Computed values

Q: What does vdW-DF2 give for Mn2CoZnC (P4/mmm)?
A: The magnetic moment per atom is 1.01 μB per atom.

Task: estimate the MS2 result for CoCl2 (P-3m1).
Answer: magnetic moment per atom 1.00 μB per atom

Task: estimate the PBEsol result for ordered La3MnIn0.5Ga0.5S7 (P3) (spins alternating (0001) planes).
Answer: magnetic moment per atom 0.00 μB per atom

Q: What does LDA give for Pt7Co (I4/mmm) (remark: not the ground state)?
A: The magnetic moment per atom is 0.00 μB per atom.

Q: What does HSE06 give for MnFeF6 (R-3) (remark: not the ground state)?
A: The magnetic moment per atom is 1.12 μB per atom.

Task: estimate the SOGGA result for Mo3Se4 (R-3m) (remark: not the ground state; doubtful: a missing or small moment may come from starting with too little spin, or none).
Answer: magnetic moment per atom 0.25 μB per atom

Task: estimate the HSE06 result for Ti2Cu3 (P4/nmm) (+1.2% biaxial strain in the (001) plane).
Answer: magnetic moment per atom 0.09 μB per atom

Task: estimate the OFR2 result for Ca2CrSbO6 (C2/m).
Answer: magnetic moment per atom 0.30 μB per atom
In the lab, Ca2CrSbO6 (P21/c) shows a saturation moment per atom of 0.236 μB (powder, 5 K, magnetometry).